First-principles data

With r2SCAN meta-GGA, we obtain for rock-salt TiN (Fm-3m) (no spin) a volume per atom of 9.5 Å^3/atom. Experiment gives TiN (Fm-3m) a volume of 9.51 Å³/atom (diffraction).